Calculated properties

We ran r²SCAN on rhombohedral ScInSSe (space group R3m) and found that its enthalpy of formation is -1.43 eV/atom.

We ran HSEsol on 10H-SiC (space group P3m1) and found that its cell volume per atom is 10.2 Å³/atom. In experiments on it, the volume is 10.34 Å³/atom (diffraction).

We ran r²SCAN+D3(BJ) on monoclinic InGaSe2Te (space group Cm) (-1.5% biaxial strain in the (001) plane) (remark: without LO-TO splitting) and found that its highest Γ-point phonon frequency is 303 cm^-1.

When hexagonal Hf2S (space group P6_3/mmc) (-0.75% biaxial strain in the (0001) plane) is calculated with HSE, the wavenumber of the lowest-lying optical phonon at the Brillouin zone centre (negative if imaginary) is 80.67 cm^-1.